DFT results

[DFT-r2SCAN] titanium monoaluminide (No. 187), 1 + 1 superlattice: calculated band gap E_g = 0.0 eV [experimental value: TiAl (phase not stated): band gap 0 eV (metallic, no gap)]
[DFT-PBEsol] intermetallic ZrGa₂Al (No. 225), on the lattice of ZrCu2Al: calculated band gap E_g = 0.0 eV
[DFT-PBEsol] PdSbS (P213), on the lattice of NiSbS: calculated band gap E_g = 0.0 eV
[SCAN] SnGe (F-43m), +3% biaxial strain in the (001) plane: calculated band gap E_g = 0.0 eV
[DFT (LDA)] ordered Ga₀.₅Al₀.₅As (No. 156): calculated band gap E_g = 0.6 eV
[DFT (LDA)] GaAlBAs₃ (No. 156), +1% biaxial strain in the (11-20) plane: calculated band gap E_g = 0.3 eV
[DFT-PBE] beryllium telluride (No. 216), at 4 GPa: calculated band gap E_g = 1.8 eV [experimental value: BeTe (F-43m) at ambient pressure: band gap 2.8 eV]
[HSE06+D3(BJ)] SrMg₂N₂ (strontium magnesium nitride) (No. 164), +1.6% biaxial strain in the (0001) plane: calculated band gap E_g = 2.8 eV
[GW (G0W0@PBE)] gallium(III) phosphide: calculated band gap E_g = 2.0 eV [experimental value: band gap 2.25 eV (zincblende, 300 K)]
[WC] metallic rhodium, at 5 GPa: calculated band gap E_g = 0.0 eV [experimental value: Rh (Fm-3m) at ambient pressure: band gap 0 eV (a metal, no gap)]
[HSEsol] B1 barium monotelluride: calculated band gap E_g = 2.2 eV
[WC] intermetallic CdAg (No. 221): calculated band gap E_g = 0.0 eV [experimental value: band gap 0 eV (metallic, no gap)]
[PBEsol+D3(BJ)] BN (F-43m), +3% uniaxial strain along [110]: calculated band gap E_g = 3.9 eV [experimental value: unstrained BN (cubic, F-43m): band gap 6.4 eV]
[WC] ordered Hf₀.₅Zr₀.₅C (No. 141): calculated band gap E_g = 0.0 eV
[DFT-r2SCAN] cubic perovskite CsCdF3 (Pm-3m): calculated band gap E_g = 4.1 eV
[GW (G0W0@PBE)] zinc-blende ZnS, -2% biaxial strain in the (001) plane: calculated band gap E_g = 3.4 eV [experimental value: unstrained ZnS (zincblende, F-43m): band gap 3.68 eV (300 K)]
[DFT-PBE] BaAlSiH (No. 156): calculated band gap E_g = 0.8 eV
[r2SCAN+D3(BJ)] rock-salt calcium monotelluride, at 6 GPa: calculated band gap E_g = 1.5 eV [experimental value: CaTe (Fm-3m) at ambient pressure: optical gap 4.1 eV]
[DFT (LDA)] TiTaSi₂ (titanium tantalum silicide) (No. 166): calculated band gap E_g = 0.0 eV
[HSE06@PBE] wurtzite ZnO (P63mc): calculated band gap E_g = 2.6 eV [experimental value: band gap 3.2 eV (bulk)]
[LDA (VWN)] NiCuGa (P3m1), on the lattice of NiCuAl: calculated band gap E_g = 0.0 eV
[HSE06@PBE] rhombohedral sodium azide: calculated band gap E_g = 5.3 eV
[HSEsol] BeZnS₂ (beryllium zinc sulfide) (No. 115), -1.2% uniaxial strain along [100]: calculated band gap E_g = 3.9 eV
[PBEsol0] ordered BaTe₀.₂₅S₀.₇₅ (No. 221): calculated band gap E_g = 3.3 eV
[HSE06@PBE] vacancy-ordered double perovskite cesium hexachlorostannate(IV) (No. 225): calculated band gap E_g = 4.0 eV [experimental value: optical gap 4.39 eV (powder, UV-vis absorption edge)]
[LDA (VWN)] AgCu₂Sb (silver copper antimonide) (No. 187), on the lattice of InCu2Sb: calculated band gap E_g = 0.0 eV
[HSEsol] MgAgAs-type ScAuSn, at 0.5 GPa: calculated band gap E_g = 0.3 eV
[DFT (LDA)] HfAu2Zn (Fm-3m): calculated band gap E_g = 0.0 eV
[WC] A15 Mo₃Os: calculated band gap E_g = 0.0 eV [experimental value: band gap 0 eV (A15, a metal, no gap)]
[vdW-DF-cx] TaWC (tantalum tungsten carbide) (No. 156): calculated band gap E_g = 0.0 eV
[DFT-r2SCAN] CaCN2 (R-3m), +3% uniaxial strain along [0001]: calculated band gap E_g = 4.1 eV
[HSE06@PBE] GaAlSb2 (P-4m2), +2.4% biaxial strain in the (001) plane, other dimensions held: calculated band gap E_g = 0.7 eV